First-principles data

[HSE06] CuMgFeRuO6 in P1: theoretical smallest direct gap = 2.36 eV
[r2SCAN+rVV10] triclinic bismuth ruthenium oxide Bi2RuO7 in P-1: theoretical smallest direct gap = 0.25 eV
[r2SCAN+U] rhombohedral cadmium manganese uranium oxide CdMn2UO6 in R3: theoretical smallest direct gap = 1.07 eV
[HSE06] Ba4Zn3Fe2Si3O16 in P1: theoretical smallest direct gap = 4.27 eV
[r2SCANh] tetragonal BaTiO3 in P4mm: theoretical smallest direct gap = 3.56 eV, bandgap calculated with spin–orbit coupling (SOC) = 3.08 eV, density = 6.00 g/cm³, signed distance to the hull of all other phases (positive above) = -38 meV atom⁻¹ [lab value: smallest direct gap 3.13 eV (tetragonal, single crystal, 298 K, from k^2 extrapolation, optical absorption edge), band gap 3.15 eV, density 6000 kg/m³ (tetragonal)]
[r2SCAN+U] orthorhombic nickel scandium oxide Ni2Sc2O5 in Cmc2_1: theoretical smallest direct gap = 3.19 eV
[HSE06] orthorhombic potassium calcium cadmium antimonide K2CaCdSb2 in Pmc2_1: theoretical smallest direct gap = 1.02 eV
[HSE06] hexagonal copper zirconium nitride CuZr2N3 in P6_3/mmc: theoretical smallest direct gap = 2.68 eV
[r²SCAN] Si3BN5 in P3: theoretical smallest direct gap = 4.56 eV
[HSE06+D3] orthorhombic KMg2SbTe in Pnma: theoretical smallest direct gap = 1.94 eV, density = 3.73 g/cm³, signed distance to the hull of all other phases (positive above) = 31 meV atom⁻¹
[HSE06] cubic sodium iron aluminum hydride NaFeAlH6 in F-43m: theoretical smallest direct gap = 3.03 eV
[HSE06] orthorhombic ordered In0.5Al1.5O3 in Pnma: theoretical smallest direct gap = 4.93 eV, density = 4.62 g/cm³
[r²SCAN] orthorhombic Mg4SiN4 in Cmcm: theoretical smallest direct gap = 2.70 eV
[HSE06] orthorhombic barium lanthanum copper oxide BaLaCu2O4 in Cmmm: theoretical smallest direct gap = 2.99 eV, density = 6.20 g/cm³, signed distance to the hull of all other phases (positive above) = 33 meV atom⁻¹
[r²SCAN] monoclinic aluminum hafnium vanadium oxide AlHfVO6 in P2/c: theoretical smallest direct gap = 1.98 eV
[r²SCAN] Cu2Mg3ZnO6 in C2/m: theoretical smallest direct gap = 1.62 eV
[r²SCAN] orthorhombic calcium technetium oxide CaTcO3 in Pnma: theoretical smallest direct gap = 1.39 eV
[r2SCAN+rVV10] rhombohedral platinum tungsten chloride PtWCl6 in R-3: theoretical smallest direct gap = 0.74 eV
[HSE06] BeAl2O4 in P-3m1: theoretical smallest direct gap = 8.37 eV [lab value: BeAl2O4 (Pnma): band gap 9.0 eV (approximate value)]
[HSE06] cubic pyrochlore Cd2Nb2O7: theoretical smallest direct gap = 4.01 eV, bandgap calculated with spin–orbit coupling (SOC) = 3.54 eV
[r2SCAN+rVV10] monoclinic magnesium scandium telluride Mg2Sc2Te5 in Cm: theoretical smallest direct gap = 0.67 eV
[r2SCAN+rVV10] monoclinic lead zirconium oxide Pb2ZrO5 in P2_1/c: theoretical smallest direct gap = 2.65 eV
[HSE06] trigonal Rb3Sb2I6Br3 in P-3m1: theoretical smallest direct gap = 1.95 eV
[HSE06] monoclinic bismuth gold oxide BiAuO2 in P2_1/m: theoretical smallest direct gap = 2.45 eV
[HSE06] monoclinic AlClF4 in P2_1/c: theoretical smallest direct gap = 5.02 eV
[HSE06] NaTcO(AsO4) in C2/c: theoretical smallest direct gap = 2.63 eV
[r²SCAN] YMg3N3 in R-3m: theoretical smallest direct gap = 1.54 eV
[r2SCAN+U] triclinic nickel zirconium oxide NiZr2O5 in P-1: theoretical smallest direct gap = 2.87 eV
[HSE06] wurtzite InP: theoretical smallest direct gap = 1.48 eV, bandgap calculated with spin–orbit coupling (SOC) = 1.45 eV [lab value: InP (P63mc): band gap 1.42 eV (nanostructure, 300 K, photoluminescence); InP (wurtzite, P63mc): band gap 1.49 eV (nanostructure, 10 K, transient Rayleigh scattering)]
[HSE06] orthorhombic francium telluride Fr2Te in Pnma: theoretical smallest direct gap = 2.17 eV
[r2SCANh] blossite (Cu2V2O7): theoretical smallest direct gap = 2.88 eV, density = 4.05 g/cm³, signed distance to the hull of all other phases (positive above) = 9 meV atom⁻¹ [lab value: density 3.969 g/cm³ (α, single crystal, measured density)]
[HSE06] rhombohedral NaBiAlOsO6 in R3: theoretical smallest direct gap = 2.38 eV, density = 8.20 g/cm³, signed distance to the hull of all other phases (positive above) = 67 meV atom⁻¹